Calculated properties

| Formula | Space group | System | Theory | Remark | Calculated VBM–CBM gap [eV] | measured |
|---|---|---|---|---|---|---|
| ZnLuAsO | R-3m, no. 166 | - | HSE06 hybrid DFT | - | 1.10 | - |
| InZr | Cmcm, no. 63 | - | r2SCAN meta-GGA | - | 0.00 | - |
| Nb3NiF18 | P-3c1, no. 165 | - | HSE06 hybrid DFT | - | 3.37 | - |
| HgMgTe2 | P3m1, no. 156 | - | HSE06 hybrid DFT | - | 1.03 | - |
| Ca6C9H9I2Br10 | P-3 | - | HSE06 hybrid DFT | - | 3.25 | - |
| Rb2NaBi | P63/mmc | - | HSE06 hybrid DFT | without spin-orbit coupling | 0.37 | - |
| Dy2Ca3O6 | C2/m, no. 12 | - | r2SCAN meta-GGA | 4f levels left out | 4.41 | - |
| Bi2Mg8Te5 | I-4m2 | - | DD-RSH-CAM with spin-orbit coupling | - | 1.39 | - |
| Ba2Sr2GeTe2 | Fdd2 | - | HSE06 hybrid DFT | - | 1.27 | - |
| Au2PtRa2 | Cmcm, no. 63 | - | r2SCAN meta-GGA | - | 0.00 | - |
| lithium copper vanadate | Imma, no. 74 | - | HSE06 hybrid DFT | - | 3.32 | optical gap = 2.15 eV (single crystal, along b, ellipsometry on cooling) |
| Ta8Y8N16H | P-6m2, no. 187 | spin-unpolarized | r2SCAN meta-GGA | - | 0.00 | - |
| Al7YLu8O24 | P-1, no. 2 | - | PBE0 | - | 7.89 | - |
| NaSbO4H2 | C2/c, no. 15 | - | r²SCAN+rVV10 | - | 3.68 | - |
| TiAl6Zn4MgO16 | R-3m, no. 166 | - | evGW0 | - | 6.25 | - |
| BeWN2 | P63mc | - | HSE06 hybrid DFT | - | 1.91 | - |